Calculated properties

formula	symmetry	system	functional	remark	result	experimental value
tetragonal BiCdSSb	#129	under an applied pressure of 3 GPa	DFT-LDA	-	density of states within about 0.2 eV of the Fermi level 0.183 states/eV per atom	-
orthorhombic N₂VW	#25	-	DFT (PBEsol)	-	density of states within about 0.2 eV of the Fermi level 0.460 states/eV per atom; shear modulus (Hill average) 245.4 GPa; Young's modulus (Hill average) 605.2 GPa	-
tetrataenite (FeNi)	-	(001) in-plane biaxial strain of -3%	DFT (PBEsol)	-	density of states within about 0.2 eV of the Fermi level 0.684 states/eV per atom; mean Fermi velocity 4.263 10⁵ m/s; spin polarisation near the Fermi level -21.23 %; largest spin moment on one atom 2.393 μB; energy relative to the unstrained cell 19.22 meV/atom; mean in-plane stress, positive in tension -10.26 GPa	unstrained FeNi (alloy, Fm-3m): ordered moment = 2.6 μB (for Fe, neutron diffuse scattering)
tetragonal C₂Ca₃Hf₃Si₂	#115	-	WC	-	density of states within about 0.2 eV of the Fermi level 0.492 states/eV per atom	-
monoclinic Ag₃AuSn₄	#10	-	DFT (PBE)	-	density of states within about 0.2 eV of the Fermi level 0.360 states/eV per atom	-
ZrMoN2	R-3m	+1.5% biaxial strain in the (10-10) plane, other dimensions held	DFT (PBE)	-	density of states within about 0.2 eV of the Fermi level 0.562 states/eV per atom; mean Fermi velocity 4.651 10⁵ m/s; mean in-plane stress, positive in tension 8.799 GPa	-
tetragonal NbO₆Sr₂Ti	#123	(110) in-plane biaxial strain of -1.5%	rev-vdW-DF2	doubtful: the k-mesh, or the interpolation on it, may be too coarse	density of states within about 0.2 eV of the Fermi level 0.185 states/eV per atom	-
hexagonal MnTe	#194	under an applied pressure of 2 GPa	vdW-DF	doubtful	density of states within about 0.2 eV of the Fermi level 0.288 states/eV per atom	-
orthorhombic CGe₇	#38	-	GFN1-xTB (tight binding)	-	density of states within about 0.2 eV of the Fermi level 0.147 states/eV per atom	-
YH3	Fm-3m	+2.4% biaxial strain in the (001) plane	DFT (PBEsol)	-	density of states within about 0.2 eV of the Fermi level 0.076 states/eV per atom; energy relative to the unstrained cell 0.982 meV/atom; mean in-plane stress, positive in tension 1.482 GPa	-
NiAs-type NiSe	-	-	DFT (PBE)	-	density of states within about 0.2 eV of the Fermi level 0.601 states/eV per atom	-
tetragonal AuBi₃	#123	under an applied pressure of 1 GPa	DFT (PBE)	-	density of states within about 0.2 eV of the Fermi level 0.463 states/eV per atom; mean Fermi velocity 10.98 10⁵ m/s	-
trigonal AlB₃N₂P₂	#156	-	PBEsol+D3(BJ)	-	density of states within about 0.2 eV of the Fermi level 0.226 states/eV per atom	-
tetragonal V₄Zn₅	#139	(001) in-plane biaxial strain of -1.6%	DFT-LDA	-	density of states within about 0.2 eV of the Fermi level 0.687 states/eV per atom; energy relative to the unstrained cell 3.084 meV/atom; mean in-plane stress, positive in tension -2.312 GPa	-
cubic Bi₂Rb	#227	-	PBE+D3	doubtful	density of states within about 0.2 eV of the Fermi level 0.670 states/eV per atom	-
cubic PW	#225	-	r2SCAN meta-GGA	-	density of states within about 0.2 eV of the Fermi level 0.968 states/eV per atom; energy relative to the WC type structure 859.5 meV/atom	-
NbNi3	Pmmn	-	DFT (PBE)	-	density of states within about 0.2 eV of the Fermi level 0.673 states/eV per atom	-
orthorhombic BiGaInP	#25	-	DFT-LDA	-	density of states within about 0.2 eV of the Fermi level 0.079 states/eV per atom	-
trigonal Pd₂Pt	#164	-	LAK	-	density of states within about 0.2 eV of the Fermi level 1.759 states/eV per atom; mean Fermi velocity 3.200 10⁵ m/s	-
hexagonal BiCd₂	#194	-	DFT (PBEsol)	doubtful	density of states within about 0.2 eV of the Fermi level 0.505 states/eV per atom	-
C40 VSi2	P6422	-	optB86b-vdW	-	density of states within about 0.2 eV of the Fermi level 0.579 states/eV per atom	-
hexagonal Cl₂MoP₂Ta	#187	-	DFT-LDA	-	density of states within about 0.2 eV of the Fermi level 0.659 states/eV per atom	-
NaCl-type STh	-	-	rVV10	-	density of states within about 0.2 eV of the Fermi level 0.665 states/eV per atom; mean Fermi velocity 5.756 10⁵ m/s; shear modulus (Hill average) 33.35 GPa; Young's modulus (Hill average) 91.20 GPa; elastic constant C11 280.9 GPa; elastic constant C12 31.26 GPa	-
VSSe	-	sheet	DFT (PBE)	doubtful	density of states within about 0.2 eV of the Fermi level 0.440 states/eV per atom	-